AlN (F-43m) by AM05 => energy difference ΔE with respect to the wurtzite phase 19.89 meV/atom
SnSi2O6 (C222), on the lattice of GeSi2O6 by PBEsol => calculated E_gap 3.35 eV
orthorhombic CdHg₃STe₃ (Pmm2), +2.25% axial strain in the [100] direction by PET-OMAD-S (machine-learned potential) => V/N 32.2 Å³ per atom
MnP-type NiSi by PBEsol => cell parameter a 5.146 Å, length of lattice vector b 3.321 Å, lattice parameter c 5.560 Å, calculated density 6.065 g/cm3, mean nearest-neighbour distance 2.269 Å; vs measured: a = 5.15, b = 3.35, c = 5.6 Å (powder, X-ray diffraction, on the paper's own axes), density = 5.86 g/cm³ (B31 (MnP type))
brunogeierite (GeFe₂O₄), -0.75% equibiaxial strain in (111) by PBEsol (remark: doubtful) => mean biaxial stress (tension positive) -1.603 GPa
orthorhombic SrPbSiGeO₆ (Pmmm), +3% equibiaxial strain in (001) by PBEsol => longest O bond length in the first coordination shell 1.948 Å, strain along the (001) plane normal -1.286 %
BaSeO3 (P21/m) by HSEsol => calculated E_gap 5.12 eV
Fe3CoPt3Ni5 (Pmm2), -0.75% biaxial strain in the (001) plane by PBE => magnetic moment per atom 1.25 μB per atom
monoclinic SnGe₂O₆ (C2/c), +1% equibiaxial strain in (001) by r2SCAN => ΔE vs. the undeformed cell 1.490 meV/atom, mean biaxial stress (tension positive) 1.788 GPa
trigonal WMoS₂Se₂ (P3m1), +1.5% equibiaxial strain in (0001), other strain components zero by vdW-DF-C09 (remark: doubtful: it includes the strain energy of another functional's geometry) => ΔE vs. the undeformed cell 2.176 meV/atom
orthorhombic AgAlSeS (I2₁2₁2₁) by LDA (remark: doubtful) => orientationally averaged effective hole mass (harmonic average) 0.511 m_0
triclinic CHfSiO₆ (P1), +3% equibiaxial strain in (100) by PBEsol (remark: doubtful) => longest C bond length in the first coordination shell 1.530 Å
hcp Cu (P6₃/mmc) by PBEsol => density of electronic states g(E) within roughly 0.2 eV on either side of the Fermi level 0.321 states/eV per atom, average electron speed at the Fermi level 10.02 10⁵ m/s, Voigt–Reuss–Hill shear modulus 57.60 GPa, VRH-averaged elastic modulus E 154.7 GPa, C11 247.1 GPa, C12 141.8 GPa; vs measured: Cu (Fm-3m): Young's modulus = 120 GPa (hard drawn); Cu (fcc, Fm-3m): shear modulus = 45 GPa
RbSnBr3 (Pm-3m) by TPSS => enthalpy of formation -1.29 eV/atom
orthorhombic CoPbH₃ (Cmcm), +2.4% equibiaxial strain in (010) by rVV10 (remark: doubtful) => min. H–1NN distance 0.903 Å
orthorhombic LiFeZr₂O₆ (Pmm2), under 8 GPa pressure by PBEsol => V/N 11.5 Å³ per atom
hexagonal FePdAs (P6̄2m) by PBE => V/N 15.3 Å³ per atom
trigonal CdZn₃S₄ (P3m1) by LDA => lowest Γ-point phonon frequency excluding acoustic modes (imaginary reported as negative) 40.85 1/cm
trigonal Cu₂GaScO₄ (P3̄m1), fixed Cu₂GaAlO₄ cell by GW (G0W0@PBE) => calculated direct gap Eg,dir 3.176 eV
TaSTe (F-43m) by r2SCAN (remark: without LO-TO splitting) => maximum zone-center phonon frequency (no LO-TO splitting) 389 1/cm
rhombohedral Ge₃Si₇ (R3m) by Tersoff (force field) => bulk elastic modulus 91 GPa
rhombohedral Cs₆OBr₄ (R3̄c) by HSE06+D3(BJ) => calculated E_gap 2.85 eV
trigonal Sn₃Ge₂C (P3m1) by r2SCAN => density of electronic states g(E) within roughly 0.2 eV on either side of the Fermi level 0.266 states/eV per atom
Fe4Co3Ni (P4/mmm) by revPBE (remark: doubtful: it includes the strain energy of another functional's geometry) => enthalpy of formation -0.04 eV/atom